formula & symmetry & functional & remark & result & lab value \\
\hline
Cu3Zn2Al & Cmmm & r²SCAN & - & total magnetic moment per atom 0.00 μ_B/atom & - \\
orthorhombic C$_2$Cl$_5$Pu$_4$ & Immm & time-dependent r²SCAN & - & TDDFT principal electron energy-loss peak position 29.6 eV & - \\
hexagonal N$_3$SnY$_4$ & P6$_3$/mmc & Boltzmann equation in r²SCAN & without scattering by electrons; metallic, and in good metals electrons carry most of the heat; the lattice part leaves out scattering by electrons, so may be too high & maximum-to-minimum directional phonon thermal conductivity ratio at 300 K from the r²SCAN functional 1.86; lattice thermal conductivity along the least conductive direction at 300 K (r2SCAN) 5.11 W/(m·K); mean κ$_{lat}$ at T = 300 K obtained by solving the phonon Boltzmann equation with r2SCAN force constants 8.04 W/(m·K) & - \\
orthorhombic B$_6$V$_5$ & Cmmm & anisotropic Eliashberg theory in r²SCAN & - & anisotropic Migdal–Eliashberg critical temperature T$_c$ (r²SCAN, SOC-corrected where applicable) 0.0 K & - \\
(111) orthorhombic B$_3$C$_2$Y$_2$ surface & Cmmm & r²SCAN & - & surface energy 1.31 J/m^2 & - \\
cubic NNi$_2$Zr$_4$ & Fd$\bar{3}$m & r²SCAN & - & formation energy from the elements -0.84 eV atom⁻¹ & - \\
NaMgBO3 & C2/c & r²SCAN & - & cell volume per atom 9.8 Å³ per atom & volume = 10.02 Å³/atom (295 K, diffraction) \\
orthorhombic Bi$_2$O$_5$Pb & Pnma & HSE06 & - & computed smallest direct gap 2.22 eV; computed E$_g$^SOC 1.85 eV & - \\